DFT results

C15H10ClN3O5 [P-1]; r2SCAN with spin–orbit coupling; r2SCAN gap with the coupling 1.25 eV
half-Heusler LiInSi; r2SCAN with spin–orbit coupling; r2SCAN gap with the coupling 0.37 eV
SrLa2F8 [Cm]; r2SCAN with spin–orbit coupling; r2SCAN gap with the coupling 7.29 eV
orthorhombic TaICl₃ [Immm, #71]; r2SCAN with spin–orbit coupling; r2SCAN gap with the coupling 1.39 eV
GaAlSb2 [I-42d]; r2SCAN with spin–orbit coupling; r2SCAN gap with the coupling 0.91 eV
Ta3PoI7 [P3m1]; r2SCAN with spin–orbit coupling; r2SCAN gap with the coupling 0.48 eV
orthorhombic K₈P₂S [Immm, #71]; r2SCAN with spin–orbit coupling; r2SCAN gap with the coupling 1.06 eV
CuGaSeS [Cc]; r2SCAN with spin–orbit coupling; r2SCAN gap with the coupling 0.90 eV [expt.: CuGaSeS (I-42d): band gap = 2.08 eV (experimental value quoted from Samanta)]
triclinic GaC₅NH₅I₃ [P1̄, #2]; r2SCAN with spin–orbit coupling; r2SCAN gap with the coupling 2.92 eV
wurtzite-stannite copper zinc silicon sulfide; r2SCAN with spin–orbit coupling; r2SCAN gap with the coupling 1.79 eV [expt.: band gap = 3.25 eV (orthorhombic, wurtzite-derived)]
orthorhombic PaTl₃Po₄ [Cmmm, #65]; r2SCAN with spin–orbit coupling; r2SCAN gap with the coupling 0.00 eV
monoclinic LiLa(CN₂)₂ [P2₁/m, #11]; r2SCAN with spin–orbit coupling; r2SCAN gap with the coupling 3.51 eV
cubic LiCu₃HfS₄ [P4̄3m, #215]; r2SCAN with spin–orbit coupling; r2SCAN gap with the coupling 2.17 eV
orthorhombic CsNaNbOF₅ [Pbcn, #60]; r2SCAN with spin–orbit coupling; r2SCAN gap with the coupling 5.12 eV
monoclinic Zr₂SeS₃ [C2/m, #12]; r2SCAN with spin–orbit coupling; r2SCAN gap with the coupling 0.87 eV
triclinic Na₄MoO₂N₂ [P1̄, #2]; r2SCAN with spin–orbit coupling; r2SCAN gap with the coupling 2.71 eV